Simulation summary

Task: estimate the r2SCAN, for one domain at 0 K result for wurtzite magnesium sulfide (space group P63mc, no. 186).
Answer: size of the longitudinal piezoelectric coefficient d along c 12.6 pC/N

Q: What does optB88-vdW give for Ca3PN (space group R-3, no. 148)?
A: The volume is 22.6 Å³ per atom.
Experiment gives Ca3PN (Pm-3m) a volume of 21.16 Å³/atom (diffraction).

Task: estimate the r²SCAN result for RbLiBr2 (space group Cmc21) (remark: without LO-TO splitting).
Answer: highest zone-center phonon frequency 347 cm⁻¹

Task: estimate the r2SCAN+rVV10 with independent particles and r2SCAN+rVV10's gap result for Ag3K3As2 (space group R-3m, no. 166).
Answer: electronic permittivity by independent particles 8.65 and spread of the onset of absorption between polarisations 0.87 eV